When YSbTe4 (P-6m2) (under 1.5 GPa) is calculated with rev-vdW-DF2, the electronic density of states near the Fermi level (within about 0.2 eV) is 0.570 states/eV per atom. We ran DFT-PBE on RuNiGeSi (Pm) and found that its cell volume per atom is 13.8 Å^3/atom. When ordered AlP0.25As0.75 (Cm) (under biaxial strain of -1.5% in the (001) plane) is calculated with DFT-PBEsol, the largest As–ligand distance in the first coordination shell is 2.450 angstrom and the out-of-plane strain normal to (001) is 1.248 %. We ran PET-OMat-S (machine-learned potential) on CdSb2 (Pna21) (remark: without LO-TO splitting) and found that its top zone-centre optical mode is 168 cm^-1. When monoclinic soda ash (under biaxial strain of +1.2% in the (100) plane) is calculated with revPBE+D3(BJ), the strain energy is 1.091 meV per atom and the average in-plane normal stress (+ tensile, − compressive) is 1.250 GPa. When Pd2CdAl3 (Fmm2) is calculated with vdW-DF-cx, the electronic density of states near the Fermi level (within about 0.2 eV) is 0.402 states/eV per atom. When CdIn2GeO6 (P-6m2) is calculated with DFT (LDA), the E_form is -1.63 eV atom⁻¹. When ordered Hf0.5Zr0.5O2 (Cmmm) is calculated with DFT-PBEsol, the density is 7.368 g/cm^3, the avg. NN distance r_NN is 2.080 angstrom, the lattice constant a is 6.827 angstrom, the b lattice parameter is 6.842 angstrom, the lattice parameter c is 3.220 angstrom and the shortest distance between zirconium and a neighbouring atom is 2.094 angstrom. When SnPt3SSe7 (Pm) is calculated with PBE+D3(BJ), the electronic density of states near the Fermi level (within about 0.4 eV) is 0.204 states/eV per atom. When aluminium (Al) (I-43d) is calculated with DFT-PBEsol, the cell volume per atom is 17.4 Å^3/atom. Experimentally, Al (Fm-3m) has a volume of 16.41 Å³/atom (diffraction). When ordered KTa0.5Nb0.5O3 (P4mm) is calculated with HSE03, the theoretical band gap is 2.65 eV. When KTa0.5Nb0.5O3 (alloy) is measured, the band gap is 3.6 eV. When Gd2TiAlO6 (P4/mmm) is calculated with DFT-PBEsol, the net magnetic moment μ is 1.30 μB per atom. When Ti2CSn MAX phase is calculated with DFT (r2SCAN), the lattice constant a is 3.169 angstrom, the lattice parameter c is 13.73 angstrom, the density is 6.300 g/cm^3 and the avg. NN distance r_NN is 2.345 angstrom. In the lab, Ti2CSn (P63/mmc) shows a = 3.163, c = 13.679 Å (211 MAX phase) and a density of 6.36 g/cm³. We ran DFT-PBEsol on LiAgClBr (P4/mmm) (under biaxial strain of -1.2% in the (100) plane) and found that its cell volume per atom is 20.2 Å^3/atom. When Li2BiNbO6 (R3) (lattice fixed to that of Li2TaNbO6) is calculated with PBEsol0, the theoretical band gap is 3.64 eV. We ran DFT-PBE on La2Co3Si2 (P21/c) and found that its E_form is -0.52 eV atom⁻¹. When ordered InP0.5As0.5 (P3m1) is calculated with DFT-PBEsol, the cell volume per atom is 26.8 Å^3/atom. When B2NSb (Amm2) is calculated with DFT (LDA), the electronic density of states near the Fermi level (within about 0.4 eV) is 0.225 states/eV per atom. We ran DFT (r2SCAN) on NbSi6C7 (R3m) (+2% (0001) biaxial strain, out-of-plane dimension fixed) and found that its theoretical band gap is 0.00 eV. When ordered AlAs0.5Sb0.5 (P3m1) (-1% uniaxial strain parallel to [0001]) is calculated with PET-OMat-S+D3(BJ) (machine-learned potential), the cell volume per atom is 25.7 Å^3/atom. We ran revPBE on elpasolite Rb2NaYF6 (Fm-3m) and found that its effective mass of electrons is 0.54 m₀. We ran DFT-PBE on ordered In0.5Al0.5P0.5Sb0.5 (Pmm2) (under biaxial strain of +0.75% in the (010) plane) and found that its cell volume per atom is 28.1 Å^3/atom. We ran DFT-PBEsol on Cu2CoNi (I-4m2) and found that its electronic density of states near the Fermi level (within about 0.2 eV) is 1.244 states/eV per atom, its mean magnitude of the group velocity on the Fermi surface is 2.131 10⁵ m/s, its spin polarization P close to the Fermi level is -72.23 %, its maximum spin magnetic moment on a single atom is 1.522 μB, its direction-averaged ω_p is 5.818 eV and its bare in-plane plasma frequency ω_p,ab is 5.843 eV. We ran MACE-MPA-0 (machine-learned potential) on ordered Ga0.5Al0.5P0.5Sb0.5 (R3m) and found that its C44 is 27.20 GPa.